How well do first-principles methods describe CsSn2Br5 (I4/mcm)?

### Volume
| source | value | notes |
|---|---|---|
| vdW-DF-cx | 33.26 Å³/atom | calculated |
| PET-OMAD-S (machine-learned potential) | 32.93 Å³/atom | calculated |
| PBE | 37.36 Å³/atom | calculated |
| HSEsol | 33.81 Å³/atom | calculated |
| r2SCAN | 35.86 Å³/atom | calculated |
| HSE06+D3 | 32.67 Å³/atom | calculated |
| PBEsol | 33.08 Å³/atom | calculated |
| CHGNet 0.3.0 (machine-learned potential) | 38.51 Å³/atom | calculated |
| r2SCAN+rVV10 | 33.78 Å³/atom | calculated |
| SevenNet-0+D3(BJ) (machine-learned potential) | 34.07 Å³/atom | calculated |
| HSE06 | 36.91 Å³/atom | calculated |
| experiment | 34.36 Å³/atom | diffraction |

### Lattice constant c
| source | value | notes |
|---|---|---|
| PBE | 16.14 Å | calculated |
| HSE06 | 16.01 Å | calculated |
| r2SCAN | 15.64 Å | calculated |
| experiment | 15.299 Å | powder, 295 K, synchrotron XRD |
| experiment | 15.28 Å | diffraction |

### Lattice constant a
| source | value | notes |
|---|---|---|
| PBE | 8.608 Å | calculated |
| HSE06 | 8.589 Å | calculated |
| r2SCAN | 8.566 Å | calculated |
| experiment | 8.483 Å | diffraction structure refinement |